| Compound | Space group | System | Theory | Calculated band gap [eV] | expt. |
|---|---|---|---|---|---|
| Hf2AlC MAX phase | - | - | r²SCAN | 0.00 | - |
| Sc3Al | Pm-3m, #221 | - | GW (G₀W₀@PBEsol) | 0.00 | - |
| Ag2Al | I4/mmm | - | r²SCAN | 0.00 | - |
| Hf5Si3 | P63/mcm, #193 | - | HSE06 | 0.00 | - |
| zircon-type LuPO4 | - | - | DD-PBE0 | 9.24 | band gap 8.27 eV (approximate value) |
| hexagonal diamond Si | - | -3.6% biaxial strain in the (11-20) plane, other dimensions held | HSEsol | 0.18 | unstrained Si (4-layer polytype, P63/mmc): band gap 1.2 eV (optical transmission) |
| CN6O | Pnma, #62 | - | vdW-DF3-opt1 | 3.49 | - |
| TiPtGe | P4/nmm, #129 | - | HSE12 | 0.00 | - |
| TaNi7 | Fm-3m, #225 | +3% uniaxial strain along [110] | LDA | 0.00 | - |
| Sc2In2N3F3 | C2 | - | HSE06 | 2.92 | - |
| PbSnSe2 | P4/mmm, #123 | on the lattice of PbSnS2 | revTPSS | 0.00 | - |
| TaRu | Cmcm, #63 | - | r2SCAN+rVV10 | 0.00 | - |
| MnPtS2 | R-3m | - | HSE06 | 0.00 | - |
| HfScIr2 | Fm-3m, #225 | - | HSE06 | 0.00 | - |
| ilmenite-type ZnSiO3 | R-3 | - | TPSSh | 5.09 | - |
| C4H9NO2S | P-1, #2 | - | r2SCANh | 5.57 | - |
| CuO2F | C2221, #20 | on the lattice of AuO2F | HSEsol | 1.36 | - |
| ScAl3P4S12Se4 | P1, #1 | - | HSE06 | 2.75 | - |
| GaBr2 | C2/m, #12 | at 6 GPa | HSE06 | 3.48 | - |
| C6H12AgN2O8 | P-1, #2 | at 2 GPa | r2SCAN+SOC | 0.00 | - |
| Sr5Bi2OSe | P4/mmm | - | HSE06 | 1.45 | - |
| HfCr2N | Cmmm, #65 | - | HSE06 | 0.00 | - |
| PdPtB | P2/m, #10 | +2.25% biaxial strain in the (001) plane, other dimensions held | HSE06 | 0.00 | - |
| SrHOF | P63mc, #186 | +1.5% shear strain between [1-100] and [11-20] | revM06 | 8.06 | - |
| Ti5Co | P4/mmm, #123 | - | BLYP | 0.00 | - |
| Rb3NbSe3Te | Cc, #9 | - | HSE06 | 2.51 | - |
| gamma-TaNO | - | +0.75% shear strain between [100] and [010] | revTPSS | 2.27 | unstrained TaNO (C2/m): optical gap 2.15 eV (roughly, at an unstated temperature) |
| Au3Cu3P2S8 | P1, #1 | on the lattice of Ag3Cu3P2S8 | HSE06 | 2.40 | - |
| Cs2Hg2Te3 | C2/m, #12 | +3% shear strain between [100] and [010] | HSE06 | 0.87 | - |
| LaIrPd | Imma, #74 | +4.5% biaxial strain in the (001) plane | r2SCAN+SOC | 0.00 | - |
| Cu3AgZn2Si2Te8 | C2, #5 | - | HSE06 | 1.07 | - |
| C16H24Cl2N2O4 | P-1, #2 | +1% biaxial strain in the (001) plane | HISS | 2.96 | - |